First-principles data

1. Eu5Si2Bi2 [Cmce, orthorhombic]: PBE+U highest spin moment of any atom 6.780 μB
2. ZrSi3O8 [Immm, orthorhombic]: HSE06 calculated energy gap 5.03 eV
3. Nb4VN5 [I4/m, tetragonal]: PBEsol mean density of states in a window of roughly ±0.2 eV centred on EF 0.530 states/eV per atom, degree of spin polarisation around EF 28.85 %, highest spin moment of any atom 1.226 μB
4. B2 AuMg: PBE C44 50.01 GPa, Poisson's ratio (Voigt–Reuss–Hill average) 0.336, longitudinal acoustic velocity (polycrystalline average) 3.466 km/s, polycrystalline shear wave velocity 1.725 km/s, elastic-constant Debye temperature TD 219.8 K
5. Hf4Nb [P-3m1]: PBE mean density of states in a window of roughly ±0.2 eV centred on EF 0.863 states/eV per atom
6. TiWCo6 [P4/mmm, tetragonal], +2.25% (001) biaxial strain: PBE out-of-plane strain ε⊥ for the (001) orientation -2.098 %
7. S [P3121]: PBE+D3 (remark: without LO-TO splitting) highest Γ-point phonon frequency 462 cm⁻¹ [experiment: S (Fddd): highest zone-centre phonon 477 cm⁻¹ (the highest of the modes with A_g symmetry, below 20 K, by vibrational spectroscopy)]
8. SnPtS4, free-standing 2D crystal: r2SCAN ionisation energy 6.40 eV
9. moncheite (platinum ditelluride), -2% (10-10) biaxial strain: PBE+D3(BJ) (remark: doubtful) average electron speed at the Fermi level 5.491 10⁵ m/s
10. NiAs-type CrAs [P63/mmc]: PBEsol net spin moment 1.12 μ_B/atom [experiment: CrAs (zincblende, F-43m): saturation moment per atom 1.5 μB (film, 300 K, epitaxial on GaAs(001), field in plane, SQUID magnetometry)]
11. CuO2 [Fd-3m]: PBE mean density of states in a window of roughly ±0.4 eV centred on EF 0.774 states/eV per atom, degree of spin polarisation around EF 61.25 %, highest spin moment of any atom 0.316 μB
12. AuAlCr4S8 [F-43m, cubic], without spin polarization: PBE a-axis lattice constant 9.872 Å, mass density 4.753 g/cc, average nearest-neighbour interatomic distance 2.242 Å
13. Ti3AlN [Pm-3m], +1.5% uniaxial strain along [110]: MACE-MPA-0+D3(BJ) (machine-learned potential) (remark: without LO-TO splitting) highest Γ-point phonon frequency 534 cm⁻¹
14. beta-gallium(III) nitride, at a pressure of 2 GPa: Tersoff (force field) cell volume per atom 11.3 A^3/atom [experiment: GaN (P63mc) at ambient pressure: volume 11.52 Å³/atom (diffraction)]
15. Ga6P2AsSb3 [Pmm2], on the lattice of In6P2AsSb3: PBE0 (remark: doubtful: the k-mesh, or the interpolation on it, may be too coarse) calculated smallest valence-to-conduction band gap at the same k-point 0.662 eV
16. MgY2O4 [I4/mmm, tetragonal], using the MgLa2O4 cell parameters: r2SCAN average nearest-neighbour interatomic distance 2.108 Å, average nearest-neighbor distance at the 9-coordinate Y site 2.651 Å